[DFT-PBEsol] tetragonal InBSb2 in P-4m2, No. 115: resistivity times mean free path, ρλ (in the basal plane) = 95.01 10⁻¹⁶ Ω m², resistivity times mean free path, ρλ (along c) = 110.8 10⁻¹⁶ Ω m², Poisson's ratio (Hill average) = 0.304, Vickers hardness (empirical estimate) = 4.229 GPa, longitudinal speed of sound in a polycrystal = 4.056 km/s, transverse speed of sound in a polycrystal = 2.152 km/s
[DFT-PBEsol] high-temperature tetragonal niobium oxyphosphate, ε_biax = +1.6% in the (100) plane, all other strains zero: lowest optical phonon at the zone centre (negative if imaginary) = 77.41 cm⁻¹
[DFT-PBEsol] orthorhombic Ni2Ru3 in Cmmm, No. 65: density = 11.40 g/cm³, mean distance to the nearest neighbour = 2.439 Å, lattice constant a = 3.887 Å, lattice constant b = 12.19 Å, lattice constant c = 2.587 Å, mean distance from the Ru site to its 14 nearest neighbours = 2.723 Å
[DFT-PBEsol] trigonal ZnCd2S2Te in P3m1, No. 156: lowest optical phonon at the zone centre (negative if imaginary) = 29.29 cm⁻¹
[SCAN+rVV10] rhombohedral lithium cyanamide in R-3m, No. 166: volume = 10 Å³/atom; vs observed: Li2CN2 (I4/mmm): volume 11.78 Å³/atom (diffraction)
[DFT-r2SCAN] trigonal Hg6SSe4Te in P3m1, No. 156: formation energy = -0.2 eV/atom
[DFT-r2SCAN] hexagonal Ti6Si2P in P-62m, No. 189: formation energy = -0.9 eV/atom
[PET-OMat-S (machine-learned potential)] rhombohedral AgNi2Ru in R-3m, No. 166 (remark: without LO-TO splitting): highest zone-center phonon frequency = 254 cm-1
[DFT-r2SCAN] trigonal ordered Hf1.5Zr0.5Al in P-3m1, No. 164: phonon-limited resistivity at 300 K = 47 μΩ cm
[DFT-PBEsol] ScMgLa2 in Pmm2 (remark: without LO-TO splitting): highest zone-center phonon frequency = 206 cm-1
[MGGAC] cubic BaRbP in F-43m, No. 216 (remark: doubtful): hole mass (harmonic mean over directions) = 1.433 m_e
[PET-MAD-S 1.6 (machine-learned potential)] rhombohedral B5P2As2Sb in R3m, No. 160: lowest optical phonon at the zone centre (negative if imaginary) = 85.54 cm⁻¹, mean lattice thermal conductivity at 300 K = 188.8 W/(m K), lattice thermal conductivity across the c axis at 300 K = 244.9 W/(m K), lattice thermal conductivity along the c axis at 300 K = 76.62 W/(m K), mean lattice thermal conductivity at 300 K with a single isotope of each element = 209.5 W/(m K)